First-principles data

Boltzmann equation in PET-MAD, on a structure that the potential relaxed and DFT didn't gives cubic yttrium(III) oxide (Y₂O₃) in Ia3̄ (temperature: 300) a share of the lattice thermal conductivity that is tunnelling between modes at 300 K by the Boltzmann equation in a learned potential of 7.38 %, a share of the heat-carrying phonons' scattering that is by four-phonon collisions at 300 K by the Boltzmann equation in a learned potential of 2.4 %, a free path beyond which half of the heat is carried at 300 K by the Boltzmann equation in a learned potential of 119.0 nm, a lattice thermal conductivity along a at 300 K by the Boltzmann equation in a learned potential of 12.29 W/(m K), a lattice thermal conductivity along b at 300 K by the Boltzmann equation in a learned potential of 12.29 W/(m K) and a lattice thermal conductivity along c at 300 K by the Boltzmann equation in a learned potential of 12.29 W/(m K). Experiment gives it a thermal conductivity of 14 W/(m K) (293 K) and a thermal conductivity of 12.8 W/(m K) (295 K).
DFT (r2SCAN) gives In3S4 in P-3m1 an energy of formation of -0.64 eV/atom.
hybrid DFT (HSE06) gives tetragonal silicon(IV) sulfide (SiS₂) in I4₁/a a net moment of 0.00 μB/atom.
r²SCAN+rVV10 predicts that Ba3P in P63/mcm has a plasma frequency along a of 1.89 eV, a plasma frequency along b of 1.89 eV, a plasma frequency along c of 0.91 eV and a highest plasma frequency of any direction of 1.89 eV.
r²SCAN+U predicts that the (311̄) surface of monoclinic K₅CuO₂(O₂) in Cc (remark: may be polar) has a surface energy of 0.27 J/m2.
r²SCAN+rVV10, harmonic predicts that CsAg3Hg2SnAs4Te2Se10 in C2 (element: Cs) has a root-mean-square displacement of Cs along one axis at 298 K by r2SCAN of 0.249 Å.
DFT (r2SCAN) gives NaPd3Hg5 in Amm2 a volume of 22.3 Å³/atom.
Boltzmann equation in r²SCAN+rVV10 gives Be2PN3 in Cmc21 (temperature: 300) a mean lattice thermal conductivity in r2SCAN with dispersion forces at 300 K of 122.3 W/(m K), a lattice thermal conductivity in its worst direction at 300 K by the Boltzmann equation in r2SCAN of 102.29 W/(m K), a ratio of the best direction's lattice thermal conductivity to the worst's at 300 K by the Boltzmann equation in r2SCAN of 1.42, a mean width of the phonons, as a share of their frequency, at 300 K by the Boltzmann equation in r2SCAN of 0.19 % and a share of the lattice thermal conductivity that is tunnelling between modes at 300 K by the Boltzmann equation in r2SCAN of 0.16 %.
derived from harmonic phonons (r²SCAN+U, with PBEsol+U's Born charges) predicts that monoclinic Li₃UF₆ in C2/m has a harmonic heat capacity per volume at 298 K by r2SCAN+U of 3.22 MJ/(m³·K).
DFT (r2SCAN) predicts that tetragonal trimagnesium dibismuthide (Mg₃Bi₂) in I4̄2d has a shear modulus of 19 GPa and a Young's modulus of 48 GPa. Experiment gives Mg3Bi2 (P-3m1) a shear modulus of 13.4 GPa (resonant ultrasound spectroscopy) and a Young's modulus of 36 GPa (by resonant ultrasound spectroscopy).
DFT (r2SCAN) gives orthorhombic Ag₂GeTeSe₂ in Cmc2₁ a shear modulus of 13 GPa and a Young's modulus of 37 GPa.
r²SCAN+U predicts that monoclinic Mn₂V₃F₁₀ in C2/m has a shear modulus of 19.6 GPa and a Young's modulus of 51.5 GPa.
DFT (r2SCAN) gives B2 HfRu in Pm-3m a computed band gap of 0.00 eV.
Boltzmann equation in PET-MAD, on a structure that the potential relaxed and DFT didn't predicts that MgZn2As2 in I41/acd (temperature: 300) has a share of the lattice thermal conductivity that is tunnelling between modes at 300 K by the Boltzmann equation in a learned potential of 32.03 %, a share of the heat-carrying phonons' scattering that is by four-phonon collisions at 300 K by the Boltzmann equation in a learned potential of 9.0 %, a free path beyond which half of the heat is carried at 300 K by the Boltzmann equation in a learned potential of 55.5 nm, a lattice thermal conductivity along a at 300 K by the Boltzmann equation in a learned potential of 1.30 W/(m K), a lattice thermal conductivity along b at 300 K by the Boltzmann equation in a learned potential of 1.30 W/(m K) and a lattice thermal conductivity along c at 300 K by the Boltzmann equation in a learned potential of 1.26 W/(m K).
r²SCAN, for the best-conducting or the mean polarisation gives cubic CaLu₃CO₃ in I4₁32 an energy of the lowest plasmon for the best-conducting or the mean polarisation of 1.85 eV.
rev-vdW-DF2 predicts that trigonal Bi₂Ge₂Te₅ has a volume of 31.2 Å³/atom.